DFT results

According to PET-OMat-S (machine-learned potential), RuCoPdSi6 (space group P3m1, #156) has a ΔHf of -0.32 eV atom⁻¹.

According to LDA, a sheet of GeBi2Se2Te2 has a calculated Eg of 0.69 eV.

At the GFN1-xTB (tight binding) level, WNb3S7Se (space group P3m1, #156) (external pressure of 6 GPa) shows a D(E) averaged from about 0.4 eV below to about 0.4 eV above EF of 0.767 states/eV per atom.

According to GFN1-xTB (tight binding), 18H-SiC has a cell volume per atom of 11.3 Å^3/atom. In the lab, SiC (R3m) shows a volume of 10.35 Å³/atom (diffraction).

At the r2SCAN level, SrBaRu2O6 (space group Fm-3m, #225) (external pressure of 8 GPa) shows a spin polarization near the Fermi level of -57.24 % and a maximum atom-resolved spin moment of 1.418 μB.

At the LDA level, PtSTe (space group P-6m2, #187) (remark: doubtful: it includes the strain energy of another functional's geometry) shows a ΔHf of -0.05 eV atom⁻¹.

At the HSE06 level, InGaS2 (space group P-6m2, #187) (external pressure of 2 GPa) shows a calculated smallest direct gap of 1.993 eV.

At the LAK level, MgZnTe2 (space group P-4m2) shows a calculated smallest direct gap of 2.385 eV.